* Br7Cr2Cs2K (I4/mmm): r²SCAN+U+rVV10 5p-projected electron count per Cs site in the occupied bands 6.0, occupied Cs 5p band center relative to the Fermi level -8.56 eV, 3p-projected electron count per K site in the occupied bands 6.0, occupied K 3p band center relative to the Fermi level -14.17 eV, 3d-projected electron count per Cr site in the occupied bands 4.7, occupied Cr 3d band center relative to the Fermi level -2.32 eV
* C3Cr4Ga3Y2 (C2/c): r2SCAN meta-GGA 4d-projected electron count per Y site in the occupied bands 2.1, 3d-projected electron count per Cr site in the occupied bands 5.0, occupied Cr 3d band center relative to the Fermi level -2.31 eV, 4s-projected electron count per Ga site in the occupied bands 1.0, occupied Ga 4s band center relative to the Fermi level -6.91 eV, 4p-projected electron count per Ga site in the occupied bands 2.3
* CrMn2Ru5 (Cm): r2SCAN meta-GGA (remark: metallic, and in good metals electrons carry most of the heat) Pugh ratio (K/G) 1.89, longitudinal sound velocity 5.85 km s⁻¹, vt 3.26 km s⁻¹, average sound velocity 3.63 km s⁻¹, Debye temperature 454 K, minimum lattice contribution to the thermal conductivity 1.2 W/(m·K)
* Ca2Ge2NiRh (P-4m2): r2SCAN meta-GGA ΔEf -0.7 eV per atom
* YPaS3 (Pnma): r2SCAN meta-GGA 4d-projected electron count per Y site in the occupied bands 1.8, 6d-projected electron count per Pa site in the occupied bands 2.5, 5f-projected electron count per Pa site in the occupied bands 1.9, occupied Pa 5f band center relative to the Fermi level -1.22 eV, 3p-projected electron count per S site in the occupied bands 4.5, occupied S 3p band center relative to the Fermi level -4.28 eV
* C12H19NO4 (P21): r²SCAN+rVV10 shifted to the HSE06 gap long-wavelength refractive index 1.66, ion-clamped dielectric constant 2.76, real part of the complex refractive index at 589 nm 1.69, long-wavelength birefringence 0.136, birefringence (λ = 589 nm) 0.152, Abbe number (νd) 36
* MnSe8Ta4 (P63/mmc): r2SCAN meta-GGA Fermi-level DOS projected onto Mn 3d orbitals (per eV per Mn atom) 0.12, Fermi-level DOS projected onto Ta 5d orbitals (per eV per Ta atom) 0.54, Fermi-level DOS projected onto Se 4p orbitals (per eV per Se atom) 0.078
* GaIrCl6 (C2): r²SCAN+rVV10 Cl 3p-band center vs. VBM (occupied states) -3.33 eV
* Bi2OSe2 (Ibam): r²SCAN shifted to the HSE06 gap refractive index na at 589 nm 4.07, nb(589 nm) 5.34, refractive index along the c axis at 589 nm 5.37
* AgBrSeSr (R-3m): r²SCAN+rVV10 energy above the hull (EAH) 36 meV atom⁻¹, cohesive energy Ec 3.84 eV per atom, mass density 5.14 g cm⁻³
* Co2NbSb2Y (Pmn21): r2SCAN meta-GGA 5s-projected electron count per Sb site in the occupied bands 1.5, Sb 5s-band center vs. VBM (occupied states) -9.88 eV, 5p-projected electron count per Sb site in the occupied bands 3.6, Sb 5p-band center vs. VBM (occupied states) -3.31 eV
* O7PdS2 (P21/c): r2SCAN meta-GGA electron band mass 29.00 m0
* Mn3Cr3Sn2O16 (Cm): r²SCAN+U bulk modulus B 142 GPa
* CrTa3Se6 (P6322): r²SCAN+SOC magnetic anisotropy constant K -2.32 MJ/m³, E_MAE -2.9 meV per magnetic atom, net spin magnetization 0.18 T
* CaMgP (I4/mmm): r2SCAN meta-GGA lightness in the CIE L*a*b* color space 69, redness (a*) 0.00, b* 3, C* 3
* AgNI (P21/c): r²SCAN+rVV10 calculated lowest direct energy gap with spin–orbit effects 2.38 eV
* Cs3KSb2O5 (Cm): r²SCAN+rVV10 electron effective mass at 9° from the normal to the bc plane 0.58 m0, me* along b 1.0 m0, me* at 9° from c 5.2 m0
* Cl2HfI4Tl2 (C2/m): r²SCAN+rVV10 nearest-neighbour bond length d(Hf–Cl) 2.41 Å, nearest-neighbour bond length d(Hf–I) 2.85 Å, nearest-neighbour bond length d(Tl–Cl) 3.34 Å
* CaIn2SrZn2 (P-3m1): r2SCAN meta-GGA Fermi-level DOS projected onto Sr 4d orbitals (per eV per Sr atom) 0.39, Fermi-level DOS projected onto Ca 3d orbitals (per eV per Ca atom) 0.28, Fermi-level DOS projected onto Zn 3d orbitals (per eV per Zn atom) 0.007, Fermi-level DOS projected onto In 5s orbitals (per eV per In atom) 0.015, Fermi-level DOS projected onto In 5p orbitals (per eV per In atom) 0.41
* FePd6Y (P4/mmm): r2SCAN meta-GGA product of resistivity and electron mean free path along the least favourable axis 18.1 ×10⁻¹⁶ Ω m², transport spin polarization Pt 28 %
* TiFe4Au (F-43m): r2SCAN meta-GGA electronic DOS at the Fermi energy 0.47 per eV per atom
* C12H22N2O3S (Pc): r²SCAN+rVV10 EFG Vzz (S) -1.69 ×10²¹ V/m², η of the EFG at S 0.58, S quadrupolar coupling magnitude 2.83 MHz, highest-frequency S NQR line 1.49 MHz
* PtTa5W4 (P4/mmm): r2SCAN meta-GGA nearest-neighbour bond length d(Ta–W) 2.75 Å, nearest-neighbour bond length d(Ta–Pt) 2.82 Å
* La2Cu2O2TeSe (P4mm): r2SCAN meta-GGA 5d-projected electron count per La site in the occupied bands 1.3, La 5d-band center vs. VBM (occupied states) -4.23 eV, 4f-projected electron count per La site in the occupied bands 0.2, La 4f-band center vs. VBM (occupied states) -3.24 eV, 3d-projected electron count per Cu site in the occupied bands 9.8, Cu 3d-band center vs. VBM (occupied states) -2.33 eV
* HfSi4Zr (Amm2): r2SCAN meta-GGA Fermi-level DOS projected onto Hf 5d orbitals (per eV per Hf atom) 0.35, Fermi-level DOS projected onto Zr 4d orbitals (per eV per Zr atom) 0.39, Fermi-level DOS projected onto Si 3p orbitals (per eV per Si atom) 0.10
* AlAuC2V4 (P-6m2): r2SCAN meta-GGA elastic constant C11 365 GPa, elastic constant C12 103 GPa, elastic constant C13 123 GPa, elastic constant C33 343 GPa, elastic constant C44 108 GPa
* MnNi2Ir (I-4m2): r2SCAN meta-GGA logarithmic derivative of the magnetic moment with respect to volume 1.08, K 213 GPa
* HfO12Tl2U3 (R-3m): r2SCAN meta-GGA electron DOS effective mass 8.1 m0, effective density of states at the conduction band edge at 300 K 5.8e+20 cm^-3, energy separation between the two lowest conduction bands 0.03 eV, valence-band hole effective mass 3.4 m0, hole density-of-states effective mass 9.5 m0, NV (300 K) 7.4e+20 cm^-3
* C7H5NdO7S (P-1): r²SCAN+rVV10 V/N 11 Å^3/atom [experimental value: volume = 10.90 Å³/atom (293 K, diffraction)]
* Ca2Ir2MgSn3 (Cm): r2SCAN meta-GGA V/N 22 Å^3/atom
* AlCaPt (Pbcm): r2SCAN meta-GGA elastic constant C44 66.2 GPa, elastic constant C55 32.7 GPa, elastic constant C66 23.2 GPa
* AuCa2Si (P21/m): r2SCAN meta-GGA product of resistivity and electron mean free path along the least favourable axis 59.0 ×10⁻¹⁶ Ω m²